compound & symmetry & system & functional & remark & result & measured \\
\hline
B₅N₃P₂ & R3m & - & HSE06 & - & calculated max. energy gap near EF 0.819 eV; calculated E_LUMO − E_HOMO 0.819 eV & - \\
KTaO3 & Pm-3m & - & LAK & - & calculated max. energy gap near EF 2.833 eV; calculated E_LUMO − E_HOMO 2.833 eV & band gap = 3.4 eV \\
CaMg2MnSe4 & Fmmm & Bi substituting for Se (next to 1 Ca, 4 Mg and 1 Mn), 1 in 16 & r2SCAN0 & doubtful & calculated max. energy gap near EF 1.284 eV & - \\
zircon-type scandium vanadate & - & - & LDA & - & calculated max. energy gap near EF 2.549 eV; calculated E_LUMO − E_HOMO 2.549 eV & optical gap = 3.49 eV (77 K, lowest band of the luminescence excitation spectrum) \\
Sr₉Sn₃O₂ & P-3m1 & - & HSE06 & - & calculated max. energy gap near EF 0.346 eV; calculated E_LUMO − E_HOMO 0.346 eV & - \\
SiS2-type beryllium bromide & - & Se_Br, doped with 12.5% selenium & PBEsol+D3 & - & calculated max. energy gap near EF 3.797 eV; calculated E_LUMO − E_HOMO 0.777 eV & - \\
ordered Sc₀.₇₅Al₀.₂₅N & Pmmn & Ti_Sc (site 1 of 3), doped with 8.33% titanium & HSE06 & - & calculated max. energy gap near EF 1.113 eV; calculated E_LUMO − E_HOMO 0.000 eV & - \\
HfO2 & P42/nmc & Fe substituting for Hf, 25% Fe & LDA (VWN) & doubtful & calculated max. energy gap near EF 1.343 eV & undoped HfO2 (amorphous): band gap = 5.7 eV (electron energy loss spectroscopy) \\
red lead (Pb₃O₄) & Pbam & - & HSE06 & - & calculated max. energy gap near EF 1.873 eV; calculated E_LUMO − E_HOMO 1.873 eV & Pb3O4 (red lead, P42/mbc): band gap = 2.14 eV \\
CuHgSI & Pna2₁ & Cu_S⁰, cell size N_atoms = 32 & DD-RSH-CAM & doubtful & calculated max. energy gap near EF 0.772 eV & - \\
stannite-type Cu₂HgSnTe₄ & - & Cd_Sn, 1/4 substitution & HSE06 & - & calculated max. energy gap near EF 0.238 eV; calculated E_LUMO − E_HOMO 0.000 eV & - \\
elpasolite-type K₂LiFeF₆ & Fm-3m & - & GW (G₀W₀@r2SCAN) & - & calculated max. energy gap near EF 7.366 eV; calculated E_LUMO − E_HOMO 7.366 eV & - \\